Lu2Ni2O7 [Imma] was studied in r2SCAN+U, where its average volume per atom equals 10 Å3/atom. Na3SrNb4O12 [Im-3] was studied in r2SCAN, where its calculated band gap E_g equals 0.0 eV. Within SCAN, HfWO4 [P2_1/c] is found to have an E_f of -2.9 eV per atom. Within r2SCAN, TiB [Cmcm] is found to have a ρ of 4.60 g/cm³, an E_compound − E_competing phases of 5 meV per atom, an E_coh per atom of 6.33 eV per atom and a density of states at the Fermi level of 0.46 per eV per atom. Measurements on TiB (Pnma) find a density of 4.565 g/cm³ (X-ray density) and a cohesive energy of 279 kcal/mol (298 K). HfSiAs [I4/mmm] was studied in r2SCAN, where its magnetization M equals 0.0 Bohr magnetons per atom. B2 RuSi (110) was studied in r2SCAN, where its surface formation energy equals 1.7 J m⁻². Ga8C3N4 [R-3m] was studied in r2SCAN, where its shear modulus μ equals 95 GPa and its elastic modulus equals 238 GPa. Within r2SCAN, ilmenite-type MgGeO3 [R-3] is found to have a ρ of 4.96 g/cm³, an E_compound − E_competing phases of 9 meV per atom and an E_coh per atom of 5.16 eV per atom. In the lab, MgGeO3 (R-3) shows a density of 4.97 g/cm³ (ilmenite). Within r2SCAN, In2V2O7 [Fd-3m] is found to have a ρ of 6.19 g/cm³, an E_compound − E_competing phases of 87 meV per atom and an E_coh per atom of 5.29 eV per atom. Within r2SCAN, Zr3O [P321] is found to have a magnetization M of 0.0 Bohr magnetons per atom. CdAl4As4S [R3m] was studied in HSE06, where its calculated band gap E_g equals 2.3 eV. Within r2SCAN, Ta3Co8Ni [P4/mmm] is found to have a ρ of 12.53 g/cm³, an E_coh per atom of 5.64 eV per atom and a density of states at the Fermi level of 0.472 per eV per atom. Cu3Al15TeS23 [P1] was studied in HSE06, where its calculated E_g (with SOC) equals 2.61 eV. Interstitial H in NaPd2 [Fd-3m] was studied in r2SCAN, where its H–host binding energy for a single guest atom equals 0.28 eV, its volume change on inserting one H atom equals 5.8 Å³ and its change in total magnetic moment of the cell on adding one H atom equals 0.00 μ_B. Within r2SCAN, Pd4B [Fdd2] is found to have a ρ of 10.61 g/cm³, an E_compound − E_competing phases of 14 meV per atom, an E_coh per atom of 4.75 eV per atom and a density of states at the Fermi level of 0.34 per eV per atom. Rb3Bi2ScO6 [P-3m1] was studied in r2SCAN, where its average volume per atom equals 20 Å3/atom. Within r2SCAN, CsLiB2C14 [Pmmm] is found to have a ρ of 2.52 g/cm³, an E_compound − E_competing phases of 27 meV per atom, an E_coh per atom of 6.86 eV per atom and a density of states at the Fermi level of 0.03 per eV per atom. Mo4As3S8 [P-3] was studied in vdW-DF-cx, where its ρ equals 4.83 g/cm³ and its E_compound − E_competing phases equals 23 meV per atom. Within r2SCAN, SiSe2 [Ibam] is found to have an average volume per atom of 31 Å3/atom. Experimentally, it has a volume of 28.28 Å³/atom (diffraction). Li11CuMo6O24 (1-10) [P1] was studied in r2SCAN, where its surface formation energy equals 0.5 J m⁻². The (011) surface of Ba2H3(OH) [P21/m] was studied in r2SCAN+rVV10, where its surface formation energy equals 0.5 J m⁻². Within r2SCAN, Pt10Au5B2 [P31m] is found to have an average volume per atom of 15 Å3/atom. Within r2SCAN, NaScHfSe4 [P2_1/m] is found to have a magnetization M of 0.0 Bohr magnetons per atom. CaLuGaO4 [Pnma] was studied in a hybrid's calculation of manganese's light (HSE06 ΔSCF on r2SCAN+U's structure, scaled to measurement), where its photon energy of Mn(II) emission equals 1.71 eV.